DFT results

formula  space group  case  theory  remark  result  experimental value
ruthenium iron sulfide (RuFeS4)  P2/m  -  r²SCAN  -  mean atomic volume 14.5 Å³ per atom  -
WVS3Se  P3m1  -  HSE03  -  magnetic moment 0.17 Bohr magnetons per atom  -
GaAlAsBi  I212121  +2% biaxial strain in the (001) plane  r²SCAN  -  mean atomic volume 27.6 Å³ per atom  -
intermetallic FeCoPt  Imm2  +2% axial strain in the [010] direction  CHGNet 0.3.0 (machine-learned potential)  doubtful: it relaxed to a cell whose proportions differ from the given one's by over 8%  mean atomic volume 12.9 Å³ per atom  -
intermetallic Li2Pd3Ni3  Pbam  -  GGA-PBE  -  magnetic moment 0.26 Bohr magnetons per atom  -
CoPdSbAs  Pmm2  biaxially strained by -2.4% in the (001) plane  r²SCAN  -  theoretical bandgap 0.00 eV  -
fergusonite YNbO4  C2/c  -  GGA-PBEsol  -  lowest q = 0 optical phonon frequency ν_opt (minus sign if imaginary) 134.1 cm-1; average ε∞ 4.923; static refractive index n(0) averaged over directions 2.219  -
calcium cadmium tin chloride (Ca2CdSnCl8)  P4mm  P = 4.5 GPa  PBE0@PBE  -  theoretical smallest direct gap 3.925 eV  -
Sb2Se3  C2/m  -  PBE+D3(BJ)  doubtful: the gap is so narrow that the bands may be crossed or inverted  theoretical smallest direct gap 0.132 eV  Sb2Se3 (orthorhombic, Pnma): smallest direct gap 1.17 eV (298 K)
intermetallic V3Pb  P63/mmc  biaxially strained by -1% in the (0001) plane  r²SCAN  -  out-of-plane strain normal to (0001) 0.740 %  -
tantalum molybdenum nitride (TaMoN2)  P-6  -  GGA-PBE  -  near-Fermi-level density of states (DOS, window half-width ≈ 0.4 eV) 0.472 states/eV per atom  -
PtAl2  I4/mmm  -2% biaxial strain in the (001) plane  PET-OMat-S (machine-learned potential)  -  ΔE vs. the undeformed cell 10.18 meV per atom; mean in-plane normal stress in the tension-positive convention -5.416 GPa  -
GaAlO3  R-3  -  HSE06@PBE  -  theoretical bandgap 5.87 eV  GaAlO3 (alloy, R-3c): band gap 6.45 eV (film, XPS energy-loss onset)
HfGeO4  Cmmm  -  HSE06@PBE  -  theoretical smallest direct gap 3.559 eV  -
In2SeS  -  2D sheet, biaxially strained in plane by +2%  LDA  -  theoretical smallest direct gap 1.485 eV  -
CoAsO3  R3c  +3% biaxial strain in the (0001) plane  r²SCAN  -  theoretical bandgap 0.60 eV  -